{"formula": "KScTi2O6", "sg": "I-42m", "case": "at 6 GPa", "xc": "DFT (PBEsol)", "unit-cell parameter a [angstrom]": 5.224, "cell length c [angstrom]": 7.754, "density ρ [g/cm^3]": 4.329, "average nearest-neighbor distance [angstrom]": 2.022, "minimum first-shell distance around O [angstrom]": 1.938, "distance from oxygen to the furthest atom in its first coordination sphere [angstrom]": 2.117}
{"formula": "Sn2BiNbO6", "sg": "P4/mmm", "xc": "MACE-MPA-0 (machine-learned potential)", "lowest ω_opt(Γ) (< 0 if imaginary) [cm⁻¹]": -220.9}
{"formula": "GaAl3N4", "sg": "Cm", "case": "+1% biaxial strain parallel to (001)", "xc": "DFT (PBEsol)", "atomic volume [A^3/atom]": 10.8}
{"formula": "KBiO2", "sg": "R-3m", "case": "at 7.5 gigapascals", "experiment": "KBiO2 (C2/c) at ambient pressure: volume = 18.92 Å³/atom (diffraction)", "xc": "DFT (PBEsol)", "atomic volume [A^3/atom]": 15.8}
{"formula": "platinum silicide (PtSi)", "sg": "P63/mmc", "experiment": "PtSi (orthorhombic, Pnma): density = 12.4 g/cm³ (298 K)", "xc": "r2SCAN meta-GGA", "density ρ [g/cm^3]": 11.70, "average nearest-neighbor distance [angstrom]": 2.522, "unit-cell parameter a [angstrom]": 3.717, "cell length c [angstrom]": 5.294, "minimum nearest-neighbour distance for Pt [angstrom]": 2.522}
{"formula": "CO2", "sg": "I-4m2", "xc": "DFT (PBE)", "effective mass of electrons [m0]": 1.40}
{"formula": "ScGe2SbTe5", "sg": "P3m1", "xc": "r²SCAN+rVV10", "calculated band-gap energy [eV]": 0.42}
{"formula": "alpha-cesium tin iodide", "case": "uniaxial strain ε = -0.8% along [001]", "xc": "r2SCAN meta-GGA", "density ρ [g/cm^3]": 4.343, "average nearest-neighbor distance [angstrom]": 3.368, "minimum first-shell distance around I [angstrom]": 3.096, "distance from iodine to the furthest atom in its first coordination sphere [angstrom]": 3.124, "strain averaged over the two transverse directions [%]": 0.091}
{"formula": "LaPb3", "sg": "Pm-3m", "xc": "DFT (PBE)", "bulk modulus K [GPa]": 46}
{"formula": "Rb3Sb2Cl9", "sg": "P321", "xc": "DFT (PBEsol)", "lowest ω_opt(Γ) (< 0 if imaginary) [cm⁻¹]": -30.98, "direction-averaged optical dielectric constant": 3.577, "mean long-wavelength refractive index": 1.891, "optical birefringence (extraordinary minus ordinary)": -0.008}
{"formula": "Y3PbC", "sg": "Pm-3m", "xc": "WC", "average DOS within approximately ±0.2 eV of the Fermi level [states/eV per atom]": 0.465}
{"formula": "Y3Mn13B2", "sg": "C222", "xc": "DFT (PBE)", "largest on-site spin moment [Bohr magnetons]": 2.270}